DFT results

Formula & Symmetry & Case & Method & Result & measured \\
\hline
molybdenum diarsenide (MoAs2) & C2/m & +2% isotropic strain within the (010) plane & PET-MAD-S 1.6 (machine-learned potential) & V/N 17.6 Å3/atom & unstrained MoAs2 (C2): volume = 16.77 Å³/atom (diffraction) \\
titanium indium germanide (Ti2InGe) & P4/mmm & - & PET-OMat-S (machine-learned potential) & V/N 17.6 Å3/atom & - \\
C13H10N4O5 & C2 & - & r2SCAN+D3(BJ) & V/N 9.5 Å3/atom & volume = 9.89 Å³/atom (120 K, diffraction) \\
tantalum pentoxide (Ta2O5) & C2/m & +3% [001]/[010] shear strain & GGA-PBEsol & strong-absorption edge at α = 10 × 10⁴ cm⁻¹ 3.746 eV; reflectance at 589 nm 12.99 %; real part of the complex refractive index at 589 nm 2.127; k at 589 nm 0.000; real part of the complex refractive index at 193 nm 1.920; k at 193 nm 1.259 & unstrained Ta2O5 (phase not stated): refractive index = 2.28 (at 400 nm) \\